formula; symmetry; case; method; remark; result; experiment
BaSrPdAg3Ga4; No. 24; -; HSE06 hybrid DFT; -; atomic volume 23 Å³ per atom; -
Ti8C3N2; C2/m; Pb substituting for Ti (next to 3 C and 1 N), 1 in 16; r2SCAN+rVV10+SOC; -; density of states N(E) averaged over approximately EF ± 0.4 eV 0.513 states/eV per atom; -
PdAu3In(010) surface; No. 63; 10.7 Å thick; DFT (PBEsol); -; E_vac − EF 5.0 eV; -
ZrNb4CrC6; No. 10; -; r2SCAN meta-GGA; not the ground state; "lattice parameter along the a axis 5.483 angstrom; lattice constant b 3.177 angstrom; lattice constant c 7.772 angstrom"; -
MgZn5S5Se; Cm; neutral S interstitial, 36-atom cell, from the pure elements; N12; doubtful: it includes the strain energy of another functional's geometry; defect formation enthalpy ΔHf 1.8 eV; -
HfFe4Pt; No. 216; -; DFT (PBEsol); -; "density of states N(E) averaged over approximately EF ± 0.4 eV 0.983 states/eV per atom; spin polarization near the Fermi level -22.09 %; largest local magnetic moment (spin contribution) 1.967 μ_B"; -
UPAs; P4/nmm; (100) surface, 7.6 Å film; DFT (PBEsol); -; magnetization M 0.3 μB/atom; -
GeSi8C(11-20) surface; No. 160; 3.7 Å thick; HSE06 hybrid DFT; -; computed band gap 1.1 eV; -
CdHg2Se3; No. 9; substitutional antimony on the cadmium site (SbCd), doped with 25% antimony; HSE06 hybrid DFT; -; "computed maximum bandgap in the neighbourhood of the Fermi energy 0.706 eV; computed highest occupied to lowest unoccupied eigenvalue gap 0.000 eV"; -
CaFeOSe; No. 62; neutral vacancy on the calcium sublattice (VCa), 32-atom host supercell; HSE06 hybrid DFT; -; "computed maximum bandgap in the neighbourhood of the Fermi energy 0.741 eV; computed highest occupied to lowest unoccupied eigenvalue gap 0.741 eV; net spin magnetization integrated over the cell 0.000 μ_B; largest local magnetic moment (spin contribution) 3.752 μ_B"; CaFeOSe (Pnma): optical gap 1.83 eV (taking the gap as indirect, at room temperature, by optical absorption, on a single crystal)
PtPdNi2; R3m; (11-20) surface, 8.0 Å film; DFT (PBEsol); -; E_surf 2.2 J m-2; -
Mg2LaZn4(100) surface; No. 139; 10.4 Å thick; DFT (PBEsol); -; E_vac − EF 4.1 eV; -
Ba2SrCl6; P-62m; S substituting for Cl (12-fold site), 1 in 36; r2SCAN+D3(BJ)-ATM; -; "net spin magnetization integrated over the cell 1 μ_B; largest local magnetic moment (spin contribution) 0.774 μ_B"; -
VNi2Te3; P21/m; neutral Ni vacancy (8-fold site), 24-atom cell; rVV10; -; density of states N(E) averaged over approximately EF ± 0.4 eV 0.705 states/eV per atom; -
ordered RbKAgAs0.75P0.25; No. 8; -; PET-OMAD-S+D3(BJ) (machine-learned potential); -; atomic volume 28 Å³ per atom; -
Cu2CdSnS2Se2; No. 5; -; r2SCAN+rVV10; -; "computed maximum bandgap in the neighbourhood of the Fermi energy 0.385 eV; computed highest occupied to lowest unoccupied eigenvalue gap 0.127 eV"; -
TlAgMnSnBr6; R3; -; HSE06 hybrid DFT; -; heat of formation -0.9 eV/atom; -
TiSn4S5Se5; No. 156; substitutional bromine on the selenium site (BrSe) (site 3 of 5), site fraction 1/15; rVV10; doubtful; "net spin magnetization integrated over the cell 0.246 μ_B; largest local magnetic moment (spin contribution) 0.040 μ_B"; -
Li2O; No. 62; -; DFT (PBEsol); -; computed lowest direct bandgap 5.662 eV; -
HgGeF6; No. 148; -; HSE06 hybrid DFT; -; "computed maximum bandgap in the neighbourhood of the Fermi energy 4.879 eV; computed highest occupied to lowest unoccupied eigenvalue gap 4.879 eV"; -
TaReSi; No. 157; neutral vacancy on the silicon sublattice (VSi) (9-fold site), 27-atom host supercell; DFT (PBEsol); -; density of states N(E) averaged over approximately EF ± 0.4 eV 0.433 states/eV per atom; -
Ca; -; slab model of the (0001) surface, ~13 Å thick, outermost Ca replaced by Sr; HSE06 hybrid DFT; -; E_vac − EF 3.1 eV; -
Pb2AsI; No. 160; neutral vacancy on the iodine sublattice (VI), 28-atom supercell, elemental reference states; DFT (PBEsol); -; defect formation enthalpy ΔHf 2.1 eV; -
Ta3WMo2(110) surface; No. 123; 9.0 Å thick; HSE06 hybrid DFT; -; density of states N(E) averaged over approximately EF ± 0.2 eV 0.632 states/eV per atom; -